RPBE predicts that the (131) surface of MnFe2Ga3 (Cmmm) has an oxygen adsorption energy calculated with the RPBE functional of -0.05 eV, a RPBE adsorption energy of CO of -1.33 eV and an E_ads(O) − E_ads(CO) (RPBE) of 1.28 eV.
the study of a defect (r2SCAN, against HSE06's band edges) gives a Pt dopant on a Ga site in La₃Ga₅O₁₂ (Ia3̄d, #230) a formation energy of the defect with the Fermi level at mid-gap, under growth conditions that favour it of 0.50 eV and a formation energy of the defect on its preferred site (Fermi level at midgap, most favourable chemical potentials) of 0.50 eV.
PBEsol ΔSCF, scaled to measurement predicts that BaTe4O9 (C2/c) has an estimated lowest 4f→5d absorption energy of Ce³⁺ of 3.81 eV.
r2SCAN gives a H interstitial in HoNiHg (P6̄2m, #189) (remark: 4f moments left out) a binding energy for single-H insertion of 0.84 eV, a partial atomic volume of a single added H atom of 1.8 Å^3 and a change in total magnetic moment of the cell on adding one H atom of 0.00 Bohr magnetons.
HSE06 predicts that MnBO₃ (C2/c, #15) has a calculated direct band gap of 2.81 eV.
r2SCAN+rVV10 gives YPdGa₃ (Pm3̄m, #221) a theoretical density of 7.57 g/cm^3, a cohesive energy of the solid of 4.28 eV per atom and a Fermi-level density of states of 0.374 per eV per atom.
r2SCAN predicts that the CoCuSb₂ (0001) surface (P3̄m1, #164) has a surface formation energy of 0.90 J/m^2.
r2SCAN gives Sc₂Rh₃Zn (P3̄m1, #164) a magnetic moment of 0.00 μB/atom.